{"formula": "BiAgO2", "sg": "C2/c, #15", "xc": "hybrid DFT (HSE06)", "computed energy gap [eV]": 2.01}
{"formula": "ZnMgGe", "sg": "P4/nmm, #129", "xc": "DFT-PBE", "magnetic moment [Bohr magnetons per atom]": 0.00}
{"formula": "gamma-lithium metaaluminate", "xc": "DD-RSH-CAM", "computed bandgap difference (lowest direct − fundamental, DD-RSH-CAM) [eV]": 0.00}
{"formula": "Ni2Mg3Cu2O8", "sg": "P-1, #2", "xc": "DFT (r2SCAN)", "magnetic moment [Bohr magnetons per atom]": 0.00}
{"formula": "CsRbSn2", "sg": "C2/c", "xc": "DFT (r2SCAN)", "crystal density [g/cm3]": 4.04, "formation energy with respect to competing phases [meV per atom]": 9, "cohesive energy per atom [eV atom⁻¹]": 2.37}
{"formula": "LiCoO2", "sg": "Pna21", "xc": "r²SCAN+U", "crystal density [g/cm3]": 3.77, "experiment": "LiCoO2 (layered rhombohedral, R-3m): density 5.05 g/cm³"}
{"formula": "YAlB4", "sg": "Cmmm", "case": "compare: mixture", "xc": "RPBE", "V_RPBE [Å3/atom]": 10.41, "ΔEf (RPBE) [eV atom⁻¹]": -0.474}
{"formula": "potassium hexabromoselenate(IV)", "sg": "Fm-3m, #225", "xc": "DD-RSH-CAM with spin-orbit coupling", "computed energy gap [eV]": 2.92}
{"formula": "VTiCa2O6", "sg": "P2_1/c, #14", "xc": "r²SCAN+U", "computed energy gap [eV]": 0.39}
{"formula": "CaFeO3", "sg": "Pnma", "xc": "DFT-PBE", "maximum on-site magnetic moment [Bohr magnetons]": 2.63, "saturation magnetization [T]": 0.74, "magnitude of the spin polarisation of the Fermi-level density of states [%]": 24, "energy advantage of parallel spin alignment over the best alternative arrangement [meV per magnetic atom]": 31, "experiment": "ordered moment 3.5 μB (for Fe, the larger of two Fe moments, in a spiral model, at 15 K, by neutron diffraction, on a powder)"}
{"formula": "ScIrZn2", "sg": "F-43m", "xc": "DFT-PBE", "magnetic moment [Bohr magnetons per atom]": 0.00}
{"formula": "Fe2SrO2S2", "sg": "P-3m1, #164", "xc": "DFT (r2SCAN)", "maximum on-site magnetic moment [Bohr magnetons]": 3.27, "saturation magnetization [T]": 0.00, "energy advantage of parallel spin alignment over the best alternative arrangement [meV per magnetic atom]": -304}